## CO<sub>2</sub> in P3<sub>1</sub>21
GGA-PBEsol results
mean atomic volume: 7 Å³/atom
lab value: CO2 (Pa-3): volume = 14.82 Å³/atom (150 K, diffraction)

## Pb3HfTi2O9 in Cmmm
MACE-MPA-0+D3(BJ) (machine-learned potential) results
lowest optical-branch frequency at the BZ center (negative for an imaginary mode): -168.1 cm-1